DFT results

2H epsilon-GaSe, sheet, 2 layers by PBE+D3(BJ) -> theoretical electronic band gap 1.49 eV; vs experiment: GaSe (trilayer, P-6m2): band gap 2.3 eV (few layers, film, 3 layers, scanning tunnelling spectroscopy)
Be3Te2S [Cc] by HSE06@PBE -> theoretical electronic band gap 2.64 eV
PbSnSSe [R3m], (11-20) surface, 8.5 Å film by r²SCAN -> theoretical electronic band gap 1.27 eV
Sn$_{2}$GeSi [No. 156], (11$\bar{2}$0)-oriented surface, 4.2 Å film, hydrogen-capped by r²SCAN -> theoretical electronic band gap 2.53 eV
AuCuSn$_{2}$ [No. 187], (11$\bar{2}$0)-oriented surface, 10.8 Å film by GGA-PBE -> theoretical electronic band gap 0.00 eV
ThRhSi3 [I4mm], (100) surface, 6.4 Å film by r²SCAN+SOC -> theoretical electronic band gap 0.00 eV; vs experiment: bulk ThRhSi3 (tI10, I4mm): band gap 0 eV (a metal, no gap)
Mg$_{2}$AsI [No. 160], (11$\bar{2}$0)-oriented surface, 6.6 Å film by HSE06@PBE -> theoretical electronic band gap 2.09 eV
NaAg2Al3O6 [C2/m] by GGA-PBEsol -> theoretical electronic band gap 1.31 eV
PbSb2Te4 [R-3m], sheet, 2 layers by HSE -> theoretical electronic band gap 0.65 eV
Sc$_{2}$Sb$_{2}$S$_{3}$Te$_{3}$ [No. 8], sheet, 1 layer by rev-vdW-DF2 -> theoretical electronic band gap 1.11 eV
HfPtS$_{4}$ [No. 10] by DFT-LDA (remark: doubtful: the cell's symmetry or starting geometry may have kept it from a lower structure) -> theoretical electronic band gap 0.57 eV
AgNiCuAl [No. 99], (110)-oriented surface, 4.1 Å film by r²SCAN -> theoretical electronic band gap 0.00 eV
Pb2SnGeS4 [Pm] by DFT-LDA -> theoretical electronic band gap 0.67 eV
Cd$_{3}$Se$_{2}$S [No. 36], (010)-oriented surface, 3.7 Å film by r²SCAN -> theoretical electronic band gap 2.22 eV
sphalerite ZnTe by r²SCAN -> theoretical electronic band gap 1.80 eV; vs experiment: band gap 2.26 eV (298 K)
MoSe$_{2}$ [No. 11], sheet, 1 layer by vdW-DF -> theoretical electronic band gap 0.00 eV; vs experiment: MoSe2 (P63/mmc): optical gap 1.65 eV (film, 1 layer, 0 K, A exciton in transmission)